BaCu2SnSe4 (space group Ama2); PET-OMAD-S (machine-learned potential); V/N: 25.7 A^3/atom; vs experiment: volume 26.37 Å³/atom (298 K, diffraction)
CuPt-ordered In₀.₅Ga₀.₅P; PET-OMAD-S (machine-learned potential); V/N: 22.7 A^3/atom
BaSrNb2O6 (space group P4/mmm); DFT (PBEsol); V/N: 13.3 A^3/atom
monoclinic NbO₈Ti₃ (space group P2/m); GFN1-xTB (tight binding); V/N: 9.5 A^3/atom
monoclinic PdRuSi₂ (space group P2₁/m); DFT (PBE); V/N: 14.3 A^3/atom
tetragonal BiO₂ (space group P4₂/mnm); rev-vdW-DF2; V/N: 16.3 A^3/atom; vs experiment: BiO2 (P21/m): volume 23.80 Å³/atom (298 K, diffraction)
orthorhombic AlO₅Sr₂V (space group Ima2); PBE+U; V/N: 13.6 A^3/atom
CsO (space group Immm); DFT (PBE); V/N: 27.6 A^3/atom; vs experiment: volume 26.11 Å³/atom (diffraction)
orthorhombic CuMgZn (space group Imma); DFT (PBEsol); V/N: 14.7 A^3/atom
tetragonal Au₂BC₂ (space group I4/mmm); SevenNet-l3i5 (machine-learned potential); V/N: 14.1 A^3/atom
monoclinic LaO₈Ta₂Y (space group C2), -0.8% biaxial strain in the (100) plane; DFT (PBEsol); V/N: 12.7 A^3/atom
kappa-AlCFe₃ (space group Pm3̄m), -0.75% biaxial strain in the (110) plane; DFT (PBE) (remark: doubtful); V/N: 10.6 A^3/atom
monoclinic NaNiSe₂ (space group C2/c); DFT (PBEsol); V/N: 20.7 A^3/atom
Os2CdZn4Ga (space group R-3m), at 4 GPa; DFT-LDA; V/N: 13.5 A^3/atom
rhombohedral GaPSZn (space group R3m), -0.5% biaxial strain in the (0001) plane; WC; V/N: 19.8 A^3/atom
monoclinic N₃Ta₄Ti₂ (space group C2/m); MACE-MPA-0 (machine-learned potential); V/N: 13.1 A^3/atom
trigonal Al₂As₂GaSb (space group P3m1); r2SCAN+D4; V/N: 24.7 A^3/atom
B1-MoN; DFT (PBE); V/N: 10.3 A^3/atom; vs experiment: MoN (P63mc): volume 10.01 Å³/atom (diffraction)
TiCo2NiSi2 (space group Pmc21), -3% uniaxial strain along [100]; PET-OMat-S (machine-learned potential); V/N: 12.0 A^3/atom
hexagonal Au₃C₃Ga₂In (space group P6̄2m); DFT (PBEsol); V/N: 15.8 A^3/atom
MgGeSi2O7 (space group C2); rigid-ion Morse (force field); V/N: 10.5 A^3/atom
NbW (space group Pm-3m); SevenNet-l3i5 (machine-learned potential); V/N: 17.1 A^3/atom
B20 PtAl (space group P213), at 8 GPa; MEAM (force field); V/N: 14.0 A^3/atom
CrMn4Co10Ga5 (space group R-3m); DFT (PBE); V/N: 11.7 A^3/atom